{"compound": "GdPdSn", "space_group": "P-62m", "method": "DFT (PBEsol)", "net spin moment [μB/atom]": 2.37}
{"compound": "trigonal cesium sodium iron hydride Cs2NaFeH6(11-20) surface", "space_group": "P-3m1, No. 164", "system": "d_slab = 12.3 Å", "method": "HSE06 hybrid DFT", "maximum local spin moment [μB]": 0.964}
{"compound": "monoclinic Sn5S8Se2", "space_group": "C2/m, No. 12", "system": "two-dimensional (2D) nanosheet, 2-layer-thick film", "method": "HSE06+D3(BJ)", "calculated bandgap energy [eV]": 1.75, "measured": "bulk SnS1.6Se0.4 (alloy, P-3m1): optical gap = 1.9 eV (300 K, piezoreflectance)"}
{"compound": "full-Heusler MnFe2Si", "system": "Pb at the Si position, 1 of 8 replaced", "method": "PBEsol+DMFT", "largest long-lived d-shell local moment in the paramagnetic state [μB]": 2.970, "max. instantaneous d moment [μB]": 3.249}